With DFT (PBE), we obtain for Fe (I4/mmm) (uniaxial ε_[100] = +1.6%, ε⊥ = 0) a DOS near EF (about ±0.4 eV) of 1.331 states/eV per atom, a max. atomic spin moment ms of 1.605 μ_B, an E(ε) − E(0) of 4.347 meV per atom and a uniaxial tensile stress (negative in compression) of 8.091 GPa. When unstrained Fe (γ, Fm-3m) is measured, the ordered moment is 0.7 μB (for Fe, neutron diffraction).
Calculations on HfSnSe2Te2 (P3m1) (in the unit cell of HfPtSe2Te2) with SCAN yield a computed bandgap energy of 0.0 eV.
With DFT (PBE), we obtain for triclinic Mg2B2O5 a lattice parameter a of 3.155 Å, a b-axis lattice constant of 6.213 Å, a cell length c of 9.300 Å, a density ρ of 2.831 g/cm³ and an avg. NN distance rNN of 1.515 Å. Experimentally, Mg2B2O5 (P-1) has a = 6.187, b = 9.219, c = 3.119 Å (X-ray diffraction, on the paper's own axes) and a density of 2.92 g/cm³ (triclinic).
Calculations on WMo2Si6 (C222) (-1.5% biaxial strain in the (010) plane) with DFT (PBE) yield an E(ε) − E(0) of 9.816 meV per atom and a ⟨σ∥⟩ (tension positive) of -7.834 GPa.
With TPSS, we obtain for InAlB2Sb4 (Cm) ((001) plane strained biaxially by -3%, remaining dimensions unchanged) a DOS near EF (about ±0.2 eV) of 0.142 states/eV per atom.
Calculations on SrSn2As2 (R-3m) (under biaxial strain of -1.6% in the (0001) plane) with DFT (PBEsol) yield a lattice parameter a of 4.152 Å, a cell length c of 26.79 Å, a density ρ of 5.915 g/cm³, an avg. NN distance rNN of 2.832 Å, a distance from tin to the closest atom in its first coordination shell of 2.764 Å and a first-shell Sn bond distance (max.) of 2.764 Å. In experiments on unstrained SrSn2As2 (R-3m), a = 4.204, c = 26.726 Å (diffraction).
With DFT (PBEsol), we obtain for Pt3NiGe2Si2 (Pm) a lattice parameter a of 5.523 Å, a b-axis lattice constant of 7.184 Å, a cell length c of 5.991 Å, a density ρ of 11.81 g/cm³, an avg. NN distance rNN of 2.401 Å and a β (conventional cell) of 90.03 °.
Calculations on Cu2ZnHfO4 (P-3m1) with DFT (PBE) yield a DOS near EF (about ±0.2 eV) of 0.567 states/eV per atom, a spin polarisation of the electronic states near the Fermi level of -16.70 % and a max. atomic spin moment ms of 0.076 μ_B.
With rev-vdW-DF2, we obtain for AgGaSeTe (Cm) a density ρ of 6.916 g/cm³, an avg. NN distance rNN of 2.680 Å, a lattice parameter a of 11.92 Å, a b-axis lattice constant of 3.963 Å, a cell length c of 4.114 Å and a β (conventional cell) of 108.4 °.
With DFT (PBEsol), we obtain for Ce2RuFeSi2 (P-4m2) a magnetization M of 0.1 Bohr magnetons per atom.
Calculations on Na2NiO2 (Immm) (uniaxial ε_[100] = +3%, ε⊥ = 0) with DFT (PBEsol) yield an avg. NN distance rNN of 2.068 Å, a distance from nickel to the closest atom in its first coordination shell of 1.896 Å and a first-shell Ni bond distance (max.) of 1.896 Å.
Calculations on a two-dimensional crystal of CuSnO2 with DFT (PBE) (remark: doubtful) yield a WF of 5.1 eV.
Calculations on LuScTa2O8 (I-4) with LAK yield a hole effective mass (harmonic mean over directions) of 1.957 m_0.
With DFT (LDA), we obtain for AlBP2 (C2/m) (remark: doubtful: it includes the strain energy of another functional's geometry) a heat of formation of -0.2 eV/atom.
With DFT (PBE), we obtain for Ga3As2Sb (P3m1) (under biaxial strain of +2% in the (0001) plane) a computed bandgap energy of 0.0 eV.
Calculations on SiO2 (P6222) ([1-100] axis strained uniaxially by +0.5%) with DFT (r2SCAN) yield a conduction-band effective mass of 0.52 m_0. As measured, SiO2 (amorphous) has an electron mass of 0.5 m_e (film, tunnelling effective mass, thermally grown thin oxide, Fowler-Nordheim tunnelling).